First-principles data

| Compound | Symmetry | System | Theory | Remark | Result | experimental value |
|---|---|---|---|---|---|---|
| L12 PdCu3 | Pm-3m | - | MS2 | - | lattice parameter along the a axis 3.655 Å | a = 3.662 Å (α', ordered Cu3Au type) |
| A15 Nb3Ir | - | - | hybrid DFT (HSE06) | - | magnetization M 0.0 μ_B/atom | - |
| SrCd2Sb2 | P-3m1 | - | DFT-PBE | - | lattice parameter along the a axis 4.798 Å; c-axis lattice parameter 7.875 Å | a = 4.709, c = 7.822 Å (diffraction) |
| EuB6 | Pm-3m | - | rVV10 | - | E_form -0.5 eV/atom | - |
| AlOCl | Pmmn | - | rVV10 | - | lattice parameter along the a axis 3.192 Å; lattice parameter b 3.644 Å; c-axis lattice parameter 7.784 Å | a = 3.61, b = 3.62, c = 7.67 Å (diffraction, on the paper's own axes) |
| LuNi2B2C | I4/mmm | - | r2SCAN+D3 | - | rigidity modulus μ of the isotropic aggregate 85.7 GPa; E_iso 226 GPa; isotropic Poisson ratio ν 0.320; elastic constant C11 312 GPa; elastic constant C12 180 GPa; elastic constant C13 139 GPa | C11 293.9 GPa (77 K, ultrasonic phase method), C12 163.4 GPa (77 K, ultrasonic phase method) |
| cubic CaF2 | - | - | revPBE | - | lattice parameter along the a axis 5.587 Å | a = 5.46 Å (cubic) |
| In6S7 | P21/m | - | rVV10 | - | lattice parameter along the a axis 9.290 Å; lattice parameter b 3.969 Å; c-axis lattice parameter 17.418 Å; β 101.85 degrees | a = 9.09, b = 3.887 Å (crystal structure determination, on the paper's own axes) |
| NaYbS2 | R-3m | - | DFT (r2SCAN) | - | cohesion energy 4.17 eV/atom | - |
| cubanite (CuFe2S3) | Pnma | - | vdW-DF-cx | - | V/N 17 Å³ per atom | volume 18.68 Å³/atom (diffraction) |
| cubic CsSnCl3 | - | - | AM05 | - | V/N 35 Å³ per atom | volume 33.35 Å³/atom (diffraction) |
| YNiAl | P-62m | - | r2SCAN+D4 | - | E_form -0.6 eV/atom | - |
| D022 VPt3 | I4/mmm | - | revTPSS | - | local spin moment on V 0.82 μB; local spin moment on Pt 0.04 μB | VPt3 (phase not stated): ordered moment 1 μB (for V, 1.7 K, atomically ordered) |
| chalcopyrite AgInTe2 | - | - | RPBE | - | E_form -0.3 eV/atom | formation enthalpy -115 kJ/mol, or -0.298 eV per atom (at 298 K, by electromotive force measurements) |
| Gd2CuO4 | I4/mmm | lattice parameters and atomic positions from r2SCAN+D3 | PBEsol+U | on the structure from r²SCAN+D3, of the electrons alone, at long wavelengths | refractive index n 2.63; birefringence Δn 0.642 | - |
| D022 TiAl3 | - | - | r2SCAN+rVV10 | - | lattice parameter along the a axis 3.819 Å; c-axis lattice parameter 8.549 Å | a = 3.84, c = 8.58 Å (D0_22) |
| B1 PbS | - | - | BEEF-vdW | - | zone-center TO phonon frequency 27.3 1/cm | zone-centre TO phonon 65.3 cm⁻¹ (300 K) |
| post-perovskite CaIrO3 | - | - | BLYP | - | K_0 147 GPa | bulk modulus 181 GPa (single crystal, single-crystal compression to 8 GPa) |
| monoclinic MoO2 | P21/c | - | BLYP | - | local spin moment on Mo 0.00 μB | - |
| Pt2B | P63/mmc | - | DFT-PBEsol | - | lattice parameter along the a axis 2.899 Å; c-axis lattice parameter 10.342 Å | - |
| HoMnO3 | P63cm | - | HSE06+D3 | - | elastic constant C33 362 GPa; elastic constant C44 110 GPa; elastic constant C66 61.6 GPa | - |
| CeIn3 | Pm-3m | - | HSE06+D3 | in its own antiferromagnetic order | magnetization M 0.0 μ_B/atom | - |
| L21 Pd2HfAl | - | - | optB88-vdW | - | V/N 17 Å³ per atom | - |
| β-MgMoO4 | - | - | revPBE | - | V/N 14 Å³ per atom | volume 13.23 Å³/atom (293 K, diffraction) |